Computed values

vdW-DF-C09 gives ordered Sn$_{0.5}$Si$_{0.5}$C (R3m) a calculated widest band gap in the vicinity of the Fermi level of 0.896 eV and a calculated HOMO-LUMO gap of 0.896 eV.
PBE gives the (1 1 0) Cr$_{2}$Nb$_{2}$CN surface (P4mm) (6.4 Å thick) (remark: doubtful) a DOS near E$_{F}$ (about ±0.2 eV) of 0.622 states/eV per atom.
WC predicts that Cd$_{2}$Ni$_{3}$Ti$_{3}$Si (Amm2) (remark: doubtful: it includes the strain energy of another functional's geometry) has an E$_{f}$ of -0.34 eV atom⁻¹.
PBEsol gives Fe2RhCo (Fm-3m) an incompressibility of 220 GPa.
PBE predicts that the (1 0 0) ordered Sr$_{0.5}$Ca$_{0.5}$TiO$_{3}$ surface (I$\bar{4}$2m) (5.4 Å thick) (remark: doubtful: it includes the strain energy of another functional's geometry) has a surface formation energy of 0.87 J/m2.
r²SCAN gives the (11$\bar{2}$0) anti-CdCl2-type Cs$_{2}$O surface (10.3 Å thick) a surface formation energy of 0.23 J/m2.
r²SCAN gives the (1 0 0) Rh$_{2}$Ru$_{5}$ surface (C2/m) (8.8 Å thick) a work function φ of 4.76 eV.
HSE06@PBE gives a two-dimensional crystal of α-GeSe (Pnma) (2 ML) a VBM depth below vacuum of 4.81 eV. As measured, GeSe (orthorhombic (GeS-type, Pnma)) has an ionisation energy of 5.47 eV (photoemission).
PBEsol gives CuCoSi$_{4}$ (R$\bar{3}$m) a DOS near E$_{F}$ (about ±0.2 eV) of 0.267 states/eV per atom.
PBE gives a two-dimensional crystal of HfSSe (Cm) (thickness 1 layer) a calculated energy band gap of 0.94 eV.
PBEsol predicts that the (11$\bar{2}$0) ordered Sn$_{0.5}$Ge$_{0.5}$Se$_{0.5}$Te$_{0.5}$ surface (R3m) (6.3 Å thick) has a VBM depth below vacuum of 4.54 eV.
PBE predicts that the (0001) surface of α-Ga2O3 (R-3c) (9.0 Å film) has a calculated lowest direct band-gap energy E$_{dir}$ of 2.979 eV. In the lab, bulk Ga2O3 (corundum, R-3c) shows a smallest direct gap of 5.32 eV.
RPBE predicts that the (110) surface of rock-salt CsF (Fm-3m) (12.8 Å film) has a VBM depth below vacuum of 5.00 eV.
r²SCAN gives a substitutional B impurity at the Si site (site 4 of 8) in ordered Ge$_{0.0625}$Si$_{0.9375}$ (Amm2) (on 1 of 30 sublattice sites) (remark: doubtful: it includes the strain energy of another functional's geometry) an energy of substitution of 0.92 eV.
PET-OMAD-S+D3(BJ) (machine-learned potential) predicts that GaYIn$_{2}$Sc$_{4}$N$_{8}$ (Immm) has a cell volume per atom of 11.5 Å3/atom.
PBEsol gives the (0001) beta-Si$_{3}$N$_{4}$ surface (4.4 Å thick) (remark: doubtful: it includes the strain energy of another functional's geometry) a surface formation energy of 3.15 J/m2. Experimentally, Si3N4 (phase not stated) has a mean surface energy of 1.8 J/m² (clean powder surface).
PET-OMAD-S (machine-learned potential) gives a neutral vacancy on the Si sublattice in WSiC$_{2}$ (P3m1) (relative to the pure elements, supercell of 36 atoms) a ΔE$_{f}$ of 3.99 eV.
r²SCAN gives ZrHf$_{2}$CN$_{2}$ (Pm) an average nearest-neighbor distance around Hf (CN = 6) of 2.288 Å and an average nearest-neighbor distance around Zr (CN = 6) of 2.296 Å.
PBEsol predicts that the (100) surface of PdNiGe (P4/nmm) (5.4 Å film) has a surface formation energy of 1.77 J/m2.
PBE gives a two-dimensional crystal of ordered SiAs$_{0.5}$P$_{0.5}$ (remark: doubtful) an EA of 3.87 eV.
PBEsol predicts that the (0 1 0) MoVLi$_{2}$O$_{4}$ surface (C2/m) (4.1 Å thick) has a surface formation energy of 1.64 J/m2.
LDA gives the (0001) InScO$_{3}$ surface (R$\bar{3}$) (4.8 Å thick) an EA of 3.78 eV.
PBE predicts that the (1 0 0) ZrCo$_{2}$Si$_{2}$ surface (I4/mmm) (7.4 Å thick) has a work function φ of 4.23 eV.
MACE-MPA-0+D3(BJ) (machine-learned potential) gives a two-dimensional crystal of ordered BiSbSe$_{1.5}$Te$_{1.5}$ (C2/m) (2 ML) a cleavage energy E$_{cl}$ of 0.43 J/m2.
LDA gives the (100) surface of SnSi2CGe2 (Imm2) (3.6 Å film) a VBM depth below vacuum of 4.99 eV.
rev-vdW-DF2 gives SnPbO$_{2}$ (P4mm) a hole effective mass (harmonic mean over directions) of 1.931 m_e.
PET-OMat-S+D3(BJ) (machine-learned potential) gives a substitutional Au impurity at the Cd site in ordered Cd$_{0.5}$Hg$_{0.5}$S$_{0.5}$Se$_{0.5}$ (R3m) (on 1 of 7 sublattice sites) an energy of substitution of 1.93 eV.
PBE gives a substitutional Hf impurity at the Zr site in ZrN (P6$_{3}$/mmc) (25% Hf substitution) a DOS near E$_{F}$ (about ±0.4 eV) of 0.285 states/eV per atom.
PBEsol gives 4H-Ba$_{0.5}$Sr$_{0.5}$MnO$_{3}$ (remark: not the ground state) a largest atomic spin magnetic moment of 2.381 μ_B.
r²SCAN gives Ta2WVO8 (P2/m) a DOS near E$_{F}$ (about ±0.4 eV) of 0.414 states/eV per atom, a DOS spin polarization near E$_{F}$ of 18.07 % and a largest atomic spin magnetic moment of 1.373 μ_B.
r²SCAN predicts that the (11-20) surface of WMoN2 (P3m1) (7.2 Å film) (remark: doubtful: it includes the strain energy of another functional's geometry) has a surface formation energy of 1.30 J/m2.
LDA gives Ta2TiVO8 (Cm) a cell volume per atom of 12.3 Å3/atom.